Calculated properties

Within GGA-PBEsol, LaMn2Si2 (I4/mmm) is found to have a volume per atom of 16.5 Å³ per atom. Experimentally, it has a volume of 17.96 Å³/atom (diffraction). Within HSE06, Ta3WCN3 (No. 6) is found to have a density of states N(E) averaged over approximately E_F ± 0.2 eV of 0.035 states/eV per atom. Within r²SCAN, MgV2Rh3 (No. 123) is found to have a directionally averaged resistivity–mean free path product of 9.696 10⁻¹⁶ Ω m², a basal-plane ρλ of 9.881 10⁻¹⁶ Ω m² and a ρλ figure of merit for c-axis transport of 9.347 10⁻¹⁶ Ω m². Within GGA-PBEsol, MoS3 (Imma) (+1% biaxial strain in the (001) plane) is found to have a density of states N(E) averaged over approximately E_F ± 0.2 eV of 0.657 states/eV per atom, a strain-induced change in total energy of 1.956 meV/atom and a direction-averaged in-plane stress σ_ip (positive for tension) of 1.721 GPa. SrNiCuSi (P63mc) was studied in GGA-PBEsol, where its B_0 equals 79 GPa. Within N12-SX, HfSi3C4 (No. 115) is found to have a calculated E_g of 1.29 eV. Cd2Zn2Se3Te (No. 6) was studied in HSE06, where its shortest bond length from Zn to its first coordination sphere equals 2.467 angstrom and its maximum first-shell Zn–neighbour separation r_max equals 2.688 angstrom. Within HSE06, MgZrN2 (R-3m) is found to have a volume per atom of 11.4 Å³ per atom. Within r²SCAN, YInSc2Ga2N6 (No. 8) is found to have a static dielectric constant of 26.1. Cs4Na2Li2TeSe3 (No. 42) was studied in MS-PBEl, where its volume per atom equals 35.1 Å³ per atom. TaRuAgNi (No. 47) was studied in MACE-MPA-0 (machine-learned potential), where its VRH shear modulus G equals 74.90 GPa, its polycrystalline Young's modulus (Hill) equals 201.0 GPa, its Voigt-Reuss-Hill Poisson ratio ν_VRH equals 0.342, its polycrystalline longitudinal sound velocity equals 4.954 km s⁻¹, its polycrystalline transverse sound velocity equals 2.429 km s⁻¹ and its Debye temperature from elastic constants equals 331.8 K. ordered AgBr0.75I0.25 (No. 221) was studied in r²SCAN+SOC, where its E_form equals -0.50 eV per atom.